Simulation summary

Calculations on KInF4 (I4/mcm) with HSE06@PBE yield a calculated band gap Eg of 5.6 eV.

With GLLB-SC, we obtain for AlBN2 (Amm2) an electron band mass of 0.48 mₑ.

With revPBE, we obtain for rhombohedral SnMg2GeO6 (R3, #146) (remark: doubtful) a hole effective mass (harmonic mean over directions) of 1.978 mₑ.

Calculations on monoclinic In2GaBN4 (Cm, #8) (under 6 GPa) with GW (G0W0@PBE) yield a calculated band gap Eg of 1.0 eV.

Calculations on tetragonal Hg2SeTe (P-4m2, #115) (-1.5% uniaxial deformation along [001]) with AM05 yield a calculated band gap Eg of 0.0 eV.

With PET-MAD-S 1.6 (machine-learned potential), we obtain for hcp Fe (P63/mmc) a lowest Γ-point phonon frequency excluding acoustic modes (imaginary reported as negative) of 247.5 cm⁻¹.

Calculations on an isolated sheet of MoWS4 with MS2 (remark: doubtful: it includes the strain energy of another functional's geometry) yield a formation energy from the elements of -0.9 eV atom⁻¹.

In the lab, Rb (Im-3m) shows a volume of 88.37 Å³/atom (77 K, diffraction). With PBE, we obtain for bcc Rb a volume per atom of 91 Å³/atom.

With PBEsol, we obtain for 1T-PdTe2 (+0.8% isotropic strain within the (0001) plane) a near-Fermi-level density of states (DOS, window half-width ≈ 0.2 eV) of 0.467 states/eV per atom, an average vF of 6.999 10⁵ m/s, an E_strained − E_unstrained of 1.185 meV atom⁻¹ and an average in-plane stress (tensile positive) of 1.002 GPa.

Calculations on rhombohedral AlGaO3 (R3c, #161) (+0.5% isotropic strain within the (0001) plane) with PW91 yield a hole effective mass (harmonic mean over directions) of 1.545 mₑ.

When Sr (fcc, Fm-3m) is measured, the Poisson's ratio is 0.28 (polycrystal). With PBEsol, we obtain for body-centered cubic Sr an elastic stiffness c44 of 16.04 GPa and a νH of 0.259.

Calculations on tetragonal ScSnSbS4 (I-4m2, #119) with PET-OMAD-S (machine-learned potential) yield a volume per atom of 23 Å³/atom.